monoclinic Ru<sub>2</sub>RhAl [P2/m, monoclinic], at a pressure of 5 GPa / PBEsol / atomic volume: 13 Å^3/atom
ZrPtS<sub>2</sub>Se<sub>2</sub>, two-dimensional (2D) nanosheet, biaxial in-plane strain ε = -0.75% / GFN1-xTB (tight binding) (remark: doubtful: the cells may differ in a second way, such as a distortion that only some of them made, so their differences needn't come from the stated change) / lowest optical phonon frequency at Γ (imaginary shown as negative): 50.79 cm⁻¹
trigonal Pb<sub>2</sub>MgSe<sub>2</sub>Te [P-3m1, trigonal], uniaxially strained by +0.8% along [0001] / PET-MAD-S 1.6 (machine-learned potential) / atomic volume: 28 Å^3/atom
tetragonal CuInSn [I4mm, tetragonal] / PBE / ΔH<sub>f</sub>: 0.1 eV/atom
cubic In [Im-3m, cubic], uniaxially strained by -2% along [111] / PBE / atomic volume: 27 Å^3/atom; vs experimental value: unstrained In (I4/mmm): volume = 26.02 Å³/atom (diffraction)
collapsed tetragonal CaFe<sub>2</sub>As<sub>2</sub>, -2.4% biaxial strain parallel to (110), zero out-of-plane strain / PET-OMat-S (machine-learned potential) / strain energy E<sub>s</sub>: 12.61 meV atom⁻¹ / average in-plane stress (σ<sub>xx</sub> + σ<sub>yy</sub>)/2 (tensile > 0): -5.479 GPa
trigonal AuAg<sub>2</sub>Sb [P3m1, trigonal] / PBE / atomic volume: 20 Å^3/atom
TiAl [P4/nmm] / vdW-DF-cx / electronic density of states near the Fermi level (within about 0.2 eV): 0.928 states/eV per atom / ⟨v<sub>F</sub>⟩: 2.692 10⁵ m/s
monoclinic VNbMo<sub>2</sub> [P2/m, monoclinic] / PET-OMAD-S (machine-learned potential) / lowest optical phonon frequency at Γ (imaginary shown as negative): 174.8 cm⁻¹
zinc-blende InSb / LDA / atomic volume: 34 Å^3/atom; vs experimental value: volume = 33.98 Å³/atom (diffraction)
tetragonal Fe<sub>2</sub>PCl [P-4m2, tetragonal] / PBEsol / net magnetic moment μ: 1.0 Bohr magnetons per atom
MnCoSb4 [P2/m] / PET-OMat-S (machine-learned potential) / bulk modulus B<sub>0</sub>: 89 GPa
trigonal NaLiS<sub>2</sub> [P3m1, trigonal], P3m1 site ordering, fraction of unlike pairs = 75% / MACE-MPA-0 (machine-learned potential) / Debye temperature (elastic): 287.1 K
monoclinic CdZnO<sub>2</sub> [Cm, monoclinic] / PBE / shortest center-to-vertex distance in the O coordination polyhedron: 1.985 Å / longest O–neighbour distance in the first coordination sphere: 2.225 Å
tetragonal Zn<sub>4</sub>SeTe<sub>3</sub> [I-42m, tetragonal] / SCAN (remark: doubtful: it includes the strain energy of another functional's geometry) / ΔH<sub>f</sub>: -0.5 eV/atom
trigonal MoReS<sub>3</sub>Se [P3m1, trigonal] / r2SCAN (remark: doubtful: it includes the strain energy of another functional's geometry) / ΔH<sub>f</sub>: -0.6 eV/atom
orthorhombic Y<sub>2</sub>OSe<sub>2</sub> [Pnma, orthorhombic] / revPBE / directionally averaged hole effective mass (harmonic mean): 0.679 m_0
hexagonal LiInO<sub>2</sub> [P-6m2, hexagonal] / PBE / theoretical E<sub>g</sub>: 0.5 eV; vs experimental value: LiInO2 (I41/amd): optical gap = 4.0 eV (from a Tauc plot, at an unstated temperature, by diffuse reflectance, on a powder)
MnCrO<sub>4</sub>, two-dimensional (2D) nanosheet, with the lattice vectors of FeCrO<sub>4</sub> / WC / electronic density of states near the Fermi level (within about 0.2 eV): 0.425 states/eV per atom / spin polarization near E<sub>F</sub>: 100 %
WMoSe4 [P-6m2], +0.75% biaxial strain in the (0001) plane / PBE+D3(BJ) / strain energy E<sub>s</sub>: 1.371 meV atom⁻¹ / average in-plane stress (σ<sub>xx</sub> + σ<sub>yy</sub>)/2 (tensile > 0): 1.661 GPa
CrMoN2 [P3m1], -3% uniaxial strain along [1-100] / PBE / electronic density of states near the Fermi level (within about 0.4 eV): 0.546 states/eV per atom / strain energy E<sub>s</sub>: 12.27 meV atom⁻¹ / longitudinal stress in uniaxial tension (+) or compression (−): -14.50 GPa
tetragonal perovskite PbTiO<sub>3</sub> / PBE / atomic volume: 14 Å^3/atom; vs experimental value: volume = 12.63 Å³/atom (diffraction)
Hf3TiS8 [P-4m2] / WC / average electron effective mass: 0.18 m_0
monoclinic Pd<sub>2</sub>NiPtGe<sub>4</sub> [Pm, monoclinic], +1.5% (100) biaxial strain / SevenNet-l3i5 (machine-learned potential) / atomic volume: 16 Å^3/atom